Calculated properties

At the DFT (LDA) level, BeZnTe2 in Pmn21 (remark: doubtful: it includes the strain energy of another functional's geometry) shows an E_f of -0.35 eV/atom. At the DFT-r2SCAN level, the lanthanum scandium gold oxide LaScAu2O6 in P2/m, No. 10 shows a theoretical density of 7.772 g/cm³, an average nearest-neighbor distance of 2.051 angstrom, a unit-cell parameter a of 6.514 angstrom, a b of 3.327 angstrom, a c-axis length of 6.791 angstrom and a cell angle beta (conventional cell) of 102.0 degrees. According to MGGAC, the lead cadmium selenide PbCdSe2 in Pmc21, No. 26 has a harmonic mean of the directional hole effective masses of 0.664 m_e. According to PET-OMat-S (machine-learned potential), intermetallic CePdBi in P63/mmc, No. 194 has an E_f of -0.74 eV/atom. At the PET-OMAD-S+D3(BJ) (machine-learned potential) level, InGa5Te3Se3 in Cm, No. 8 (+1% uniaxial strain along [010]) shows an atomic volume of 25.9 Å³/atom. According to DFT-PBEsol, Cs2Cd2SPo2 in C2/m has an electron effective mass of 0.14 m_e. According to r2SCAN+SOC, intermetallic TaV2W2Mo in Amm2, No. 38 has a near-Fermi-level density of states (DOS, window half-width ≈ 0.2 eV) of 0.849 states/eV per atom. According to MACE-MPA-0 (machine-learned potential), intermetallic RuPt in P4/mmm, No. 123 (+3.6% shear strain between [100] and [001]) has a softest optical mode frequency at q = 0 (negative if unstable) of 125.2 cm^-1. According to TASK, NaAgCdSiTe4 in I-4 has a calculated smallest direct gap of 2.280 eV. According to DFT-r2SCAN, CaGeSi in Imma, No. 74 has an E_f of -0.26 eV/atom. According to DFT-r2SCAN, ZnGeO3 in R-3, No. 148 (on the lattice of ZnSnO3) has an average nearest-neighbor distance of 1.984 angstrom and an average nearest-neighbor distance at the 6-coordinate Ge site of 1.976 angstrom. At the DFT-PBEsol level, intermetallic Ti2ZnGa in P4/mmm, No. 123 shows an elastic modulus C13 of 105.7 GPa, an elastic modulus C33 of 171.3 GPa, an elastic modulus C44 of 112.7 GPa, an intraband plasma frequency ωp (isotropic average) of 4.250 eV, an ωp (basal plane) of 4.658 eV and a free-carrier plasma energy in the c direction of 3.285 eV. At the MS-B86bl level, intermetallic Ni7Al in I4/mmm, No. 139 (-1.5% biaxial strain in the (100) plane) shows a near-Fermi-level density of states (DOS, window half-width ≈ 0.2 eV) of 0.956 states/eV per atom, an electron spin polarization in an energy window around EF of -57.77 % and a largest local magnetic moment (spin contribution) of 0.655 μB. According to MACE-MPA-0+D3(BJ) (machine-learned potential), Cs3RbAs4H4 in P1, No. 1 (at 1 GPa) (remark: without LO-TO splitting) has a top zone-centre optical mode of 1768 cm^-1. At the DFT-r2SCAN level, the rubidium potassium thallium chloride Rb2KTlCl4 in P2/m, No. 10 shows a softest optical mode frequency at q = 0 (negative if unstable) of 35.75 cm^-1. According to revTPSS, Zr2TiGeO8 in Imm2, No. 44 (remark: doubtful: it includes the strain energy of another functional's geometry) has an E_f of -2.83 eV/atom. According to PET-OMat-S (machine-learned potential), the lanthanum indium telluride LaInTe in P4/nmm, No. 129 (remark: without LO-TO splitting) has a top zone-centre optical mode of 145 cm^-1. At the DFT-PBEsol level, SrCuF4 in I4/mcm shows an atomic volume of 14.0 Å³/atom. As measured, it has a volume of 14.16 Å³/atom (diffraction). According to HISS, BaSrAsI in R3m, No. 160 (on the lattice of BaSrSbI) has a calculated band gap Eg of 2.42 eV. According to SevenNet-l3i5 (machine-learned potential), CoNiCu8 in P2/m (remark: without LO-TO splitting) has a top zone-centre optical mode of 285 cm^-1. At the DFT-PBEsol level, the calcium magnesium palladium silicide CaMgPd2Si2 in P-3m1, No. 164 shows a near-Fermi-level density of states (DOS, window half-width ≈ 0.2 eV) of 0.420 states/eV per atom, a GH of 41.85 GPa, a Young's modulus E in the Hill approximation of 108.2 GPa, an elastic modulus C11 of 192.3 GPa, an elastic modulus C12 of 79.63 GPa and an elastic modulus C13 of 44.02 GPa. At the MACE-MPA-0 (machine-learned potential) level, the scandium zinc oxide Sc2ZnO4 in R3m, No. 160 shows an E_f of -2.99 eV/atom. According to DFT-r2SCAN, Sr2CaSnO in P4/mmm has an atomic volume of 25.7 Å³/atom. According to DFT-r2SCAN, ordered Mg0.4Zn0.6Se in R3m, No. 160 (on the lattice of Mg2Zn3S5) has a one-third of the trace of the high-frequency dielectric tensor of 5.453, an orientationally averaged refractive index in the long-wavelength limit of 2.335 and a linear birefringence (e-ray index minus o-ray index) of -0.033. According to evGW@r2SCAN, Li5PS in P4/mmm, No. 123 has a calculated band gap Eg of 3.01 eV. According to DFT-PBEsol, intermetallic RuRh2Zn in Cmmm, No. 65 has an E_f of -0.04 eV/atom. At the optB88-vdW level, Rb2LaAgI6 in P-3m1 shows an E_f of -1.59 eV/atom. According to PET-OMat-S+D3(BJ) (machine-learned potential), the silver niobium sulfide Ag3NbS4 in P-43m, No. 215 has a K0 of 28 GPa. According to PET-OMAD-S (machine-learned potential), In3PAsSb in Cm, No. 8 has a Debye characteristic temperature from elastic data of 227.6 K. At the Hartree-Fock level, the cesium potassium silver antimonide Cs3KAg2Sb2 in Pm, No. 6 shows a GH of 4.26 GPa, a Young's modulus E in the Hill approximation of 11.39 GPa, an ω_max(Γ) of the simulation cell of 159.4 cm^-1, a formation energy referenced to the Cmcm phases of K2AgSb and Cs2AgSb of 12.84 meV per atom, a Poisson's ratio (Voigt–Reuss–Hill average) of 0.336 and a longitudinal sound speed in the polycrystalline material of 2.120 km s⁻¹. According to r2SCAN-L, β-NiMn (+3% uniaxial strain along [111]) has a near-Fermi-level density of states (DOS, window half-width ≈ 0.2 eV) of 0.712 states/eV per atom, a Fermi-surface average of vF of 3.410 10⁵ m/s, an electron spin polarization in an energy window around EF of -54.76 %, a largest local magnetic moment (spin contribution) of 3.722 μB, an E(ε) − E(0) of 7.437 meV per atom and a uniaxial tensile stress (negative in compression) of 7.080 GPa. According to r2SCAN+SOC, Tl2Ga3P3S3 in Pm, No. 6 has an atomic volume of 23.6 Å³/atom.